DFT results

Ag$_{3}$Al$_{3}$Cu (space group R3, No. 146) by EAM (force field) -> volume 16.1 Å^3/atom
Pd$_{11}$V (010) surface (space group Cmmm, No. 65), 11.6 Å thick film by hybrid DFT (HSE06) -> work function φ 4.93 eV
As$_{2}$GaIn$_{5}$N$_{4}$ (space group P1, No. 1), P$_{As}$ (next to 1 Ga and 3 In), 1/4 substitution by hybrid DFT (HSE06) -> DOS near E$_{F}$ (about ±0.4 eV) 0.038 states/eV per atom
BaO$_{3}$Sn$_{2}$ (space group C2/c, No. 15), As$_{O}$ (site 2 of 2), 1/18 substitution by DFT (PBEsol) (remark: doubtful) -> total spin moment per cell 0.453 Bohr magnetons, largest local magnetic moment (spin contribution) 0.088 Bohr magnetons
Sr$_{2}$SnO$_{4}$ (strontium orthostannate) (space group Cmce, No. 64), (110) face, 13.0 Å thick film by HISS -> calculated band gap 4.83 eV [experiment: bulk Sr2SnO4 (Cmce): optical gap = 4.6 eV (roughly, at an unstated temperature, by optical absorption)]
AgAuHf (100) surface (space group P4/nmm, No. 129), 5.1 Å thick film by hybrid DFT (HSE06) -> work function φ 3.85 eV
BiBrO$_{2}$Sr (space group P2$_{1}$/m, No. 11), Sb$_{Bi}$, 1/6 substitution by DFT (r2SCAN) (remark: doubtful: the cell isn't fully relaxed) -> substitution energy -0.27 eV
MgZr2In (space group P4/mmm) by DFT (r2SCAN) -> volume 21.8 Å^3/atom